r2SCAN+rVV10 run on VTcO₆ [No. 5] finished: volume = 12.4 Å³/atom
r2SCAN+U run on Ba₂MnTeO₆ [No. 225] finished: volume = 13.9 Å³/atom; vs experimental value: volume = 13.82 Å³/atom (2 K, diffraction)
r2SCAN+rVV10 run on Ga₂TeS₂ [No. 109] finished: volume = 25.4 Å³/atom
r2SCAN run on Ca₃Pt₂ [No. 148] finished: volume = 25.0 Å³/atom
r2SCAN run on AcRhN [No. 131] finished: volume = 19.4 Å³/atom
r2SCAN+rVV10 run on Ca₃Sc₂Si₃O₁₂ [No. 230] finished: volume = 11.4 Å³/atom; vs experimental value: volume = 11.40 Å³/atom (diffraction)
r2SCAN run on KIr₂B₂H [No. 123] finished: volume = 15.3 Å³/atom
r2SCAN run on NaMgVO4 [Pnma] finished: volume = 11.8 Å³/atom
PBE run on LaThTc₃Os [No. 12] finished: volume = 19.5 Å³/atom
r2SCAN+U run on rutile CrO₂ finished: volume = 9.5 Å³/atom; vs experimental value: volume = 9.50 Å³/atom (diffraction)
r2SCAN run on Ti₆N₇ [No. 65] finished: volume = 11.4 Å³/atom
r2SCAN+rVV10 run on PdCuPb [No. 194] finished: volume = 16.9 Å³/atom
r2SCAN run on Rh3Be2 [P4/mmm], no spin finished: volume = 11.2 Å³/atom
r2SCAN run on CaCu₅Sb [No. 129] finished: volume = 16.2 Å³/atom
r2SCAN+rVV10 run on BeInF₃ [No. 29] finished: volume = 14.6 Å³/atom
r2SCAN+rVV10 run on Ag₃I₂Cl [No. 63] finished: volume = 25.9 Å³/atom